Computed values

Q: What does GGA-PBE give for the neutral Te self-interstitial in PdTe2 (space group Pa-3) (24-atom cell)?
A: The largest displacement of a host atom is 1.405 angstrom.

In the lab, SnSeS (alloy, P-3m1) shows a band gap of 1.59 eV (nanostructure, diffuse reflectance).
Task: estimate the HSE06@PBE result for SnSeS (110) (space group Imma) (8.1 Å film).
Answer: theoretical energy gap 1.4 eV

Task: estimate the LDA result for a 2D sheet of HfSTe (space group P3m1) (5 layers).
Answer: theoretical energy gap 0.0 eV

Task: estimate the r²SCAN result for MoTe2 (space group P2_1/m).
Answer: density of electronic states g(E) within roughly 0.4 eV on either side of the Fermi level 0.295 states/eV per atom

Task: estimate the PBE+D3(BJ) result for a sheet of BiSbTe3 (space group C2/m) (2 layers).
Answer: ionization potential (IP) 4.8 eV

Experimentally, bulk Ga2O3 (α, corundum, R-3c) has a band gap of 5.1 eV.
Q: What does GGA-PBEsol give for α-Ga2O3 (10-11) (4.1 Å film)?
A: The theoretical energy gap is 2.3 eV.

Task: estimate the LDA (VWN) result for Ti2Ga (11-20) (space group P6_3/mmc) (9.0 Å film) (remark: doubtful: it includes the strain energy of another functional's geometry).
Answer: γ_surf 2.1 J/m²

As measured, GeO2 (P42/mnm) has a band gap of 4.68 eV (rutile, 10 K, optical absorption).
Task: estimate the r2SCAN0 result for tetragonal GeO2.
Answer: theoretical widest gap in the density of states around E_F 4.223 eV and theoretical energy gap between occupied and unoccupied states 4.223 eV

Task: estimate the MACE-MPA-0+D3(BJ) (machine-learned potential) result for ordered Al1.5In0.5O3 (space group Pc).
Answer: shear modulus (VRH average) 116.0 GPa, isotropic Young's modulus in the Voigt–Reuss–Hill (VRH) scheme 295.7 GPa, max. Γ phonon freq. (computed cell) 736.7 cm^-1, ΔE_mix vs. Pbcn In2O3 and Pbcn Al2O3 31.37 meV/atom, Voigt-Reuss-Hill Poisson ratio ν_VRH 0.275 and v_L (polycrystal) 8.443 km/s

Q: What does rev-vdW-DF2 give for a neutral Mo vacancy defect (next to 6 Te) in MoSeTe (space group P-6m2) (24-atom cell, from the pure elements)?
A: The E_f is 2.8 eV.

Task: estimate the PBE+D3(BJ) result for a neutral Se vacancy defect (site 5 of 5) in Nb2Mo2Se5Te3 (space group Pm) (24-atom cell) (remark: doubtful: the average over energy may be far from the value at the Fermi level itself, and can even change the other way).
Answer: density of electronic states g(E) within roughly 0.4 eV on either side of the Fermi level 0.331 states/eV per atom

Q: What does GGA-PBE give for a substitutional Sb impurity at the Te site in PtSeTe (space group P3m1) (1 in 9)?
A: The density of electronic states g(E) within roughly 0.4 eV on either side of the Fermi level is 0.282 states/eV per atom.

Task: estimate the GGA-PBEsol result for Cu2GaBS4 (100) (space group I-4) (12.7 Å film).
Answer: ionization potential (IP) 5.5 eV

Measurements on HfO2 (phase not stated) find an electron affinity of 2.5 eV.
Q: What does HSE06@PBE give for monoclinic HfO2 (001) (5.3 Å film)?
A: The EA is 2.3 eV.

Q: What does MACE-MPA-0 (machine-learned potential) give for Hg2Mg5ZnS4Se4 (space group Imm2)?
A: The B_0 is 49 GPa.

Task: estimate the GGA-PBE result for a neutral Zn vacancy (site 1 of 2) in Mg2CdZnTe4 (space group P1) (32-atom cell).
Answer: average outward breathing displacement of the defect's nearest neighbours -0.038 angstrom and largest displacement of a host atom 0.213 angstrom

Task: estimate the GGA-PBEsol result for FePtNi2 (110) (space group Pmmm) (4.2 Å film).
Answer: γ_surf 2.1 J/m²

Q: What does r²SCAN give for neutral Ga on the As site (site 2 of 2) in Ga3P2As (space group Cm) (36-atom cell, from the pure elements) (remark: doubtful)?
A: The E_f is 2.3 eV.

Task: estimate the GGA-PBE result for a substitutional As impurity at the Ge site in Ti2Pt2GeSi (space group P-4m2) (1 in 4).
Answer: substitution energy 0.8 eV

Q: What does LDA give for a 2D sheet of Hf2ZrS4Se2 (space group C2/m) (2 layers)?
A: The ionization potential (IP) is 6.1 eV.

Q: What does GGA-PBEsol give for ZnCdSe2 (space group P-4m2)?
A: The volume per atom is 25 A^3/atom.

Task: estimate the HSE06 result for a 2D sheet of BiSbSTe2 (space group R3m) (1 layer).
Answer: theoretical energy gap 1.3 eV

Q: What does r2SCAN+D3(BJ) give for a 2D sheet of WMoS3Se (space group Cm) (1 layer)?
A: The electron effective mass m* is 0.40 m_0.

Q: What does LDA give for a 2D sheet of LiSbO2 (space group P4mm) (2 layers) (remark: doubtful)?
A: The EA is 3.6 eV.